First-principles data

With PBEsol, we obtain for monoclinic ZrO2 (P21/c) a computed max. energy gap near EF of 3.567 eV and a computed HOMO-LUMO gap of 3.567 eV. When ZrO2 (P21/c) is measured, the band gap is 5.5 eV.
Calculations on a neutral Ge vacancy (4-fold site) in Ge4SnSiN8 (R3m) (28-atom cell, from the pure elements) with MACE-MPA-0 (machine-learned potential) yield an energy of formation of 5.97 eV.
With PET-OMAD-S (machine-learned potential), we obtain for C₆Ge₃Si₂Sn (No. 8) a longitudinal acoustic velocity (polycrystalline average) of 8.119 km s⁻¹, an isotropic aggregate VS of 4.955 km s⁻¹ and a Debye temperature ΘD from the average sound velocity of 711.7 K.
Calculations on the (110) zinc blende CdS surface (No. 216) (6.2 Å thin film) with PBE yield an average nearest-neighbour interatomic distance of 2.502 Å, a slab thickness between the outermost nuclei of 4.437 Å and a shortest interatomic distance of 2.476 Å.
Calculations on Heusler Ag₂LiSn with PBE+D3(BJ) yield a D(E) averaged from about 0.4 eV below to about 0.4 eV above EF of 0.238 states/eV per atom.
With HSE06@PBE, we obtain for InLiO₂ (No. 141) a computed band gap of 3.27 eV. When it is measured, the band gap is 4.0 eV (tetragonal, powder, UV-vis diffuse reflectance).
Calculations on a neutral thallium vacancy defect (Vac_Tl) in ITl (No. 139) (biaxially strained by +1% in the (001) plane, supercell of 32 atoms, iodine-rich) with PBE (remark: doubtful) yield an energy of formation of 0.26 eV.
Calculations on HfZrCl8 (P2) with LDA (remark: doubtful: it includes the strain energy of another functional's geometry) yield a mixing energy relative to HfCl₄ and ZrCl₄ in the P2/c structure of -0.111 meV atom⁻¹.
Calculations on Al₁₂MoNb₂Ta (No. 47) with MACE-MPA-0 (machine-learned potential) yield an E_form of -0.39 eV per atom.
With HSE06, we obtain for neutral aluminum on the gallium site (Al_Ga) in AlGa₃N₄ (No. 215) (32-atom supercell) a computed max. energy gap near EF of 3.731 eV and a computed HOMO-LUMO gap of 3.731 eV. As measured, AlGa3N4 (alloy, P63mc) has a band gap of 3.95 eV (film, 106 nm, 300 K, spectroscopic ellipsometry).
Calculations on the (112̄0) AgNi surface (No. 187) (6.7 Å thin film) with r2SCAN yield an electron work function of 4.22 eV.
Calculations on PbMg5TeSSe4 (Cm) with r2SCAN yield a density of 3.887 g/cm^3, an average nearest-neighbour interatomic distance of 2.592 Å, a cell parameter a of 18.73 Å, a unit cell dimension b of 4.267 Å, a lattice parameter c of 8.833 Å and a lattice parameter β (conventional cell) of 103.2 deg.